Highest zone-center phonon (calculated without LO-TO splitting): theory against experiment

cubic GaAs: calculated: LDA 272.1 cm⁻¹; PBEsol 263.2 cm⁻¹; PBE 252.3 cm⁻¹ | measured: 268.2 cm⁻¹ (far-infrared ellipsometry)
perovskite DyFeO3: calculated: r2SCAN+U 654 cm⁻¹ | measured: 639 cm⁻¹ (orthorhombic perovskite, Pnma setting, Raman measurement quoted from earlier work)
Pb2WO5 (C2/m): calculated: r²SCAN 946 cm⁻¹; PBEsol 929 cm⁻¹; r2SCAN+U 945 cm⁻¹ | measured: 923 cm⁻¹ (powder, Raman and infrared spectroscopy)
K2O2 (Cmce): calculated: r2SCAN+rVV10 845 cm⁻¹; HSE06 894 cm⁻¹; r²SCAN 841 cm⁻¹ | measured: 762 cm⁻¹ (powder, Raman)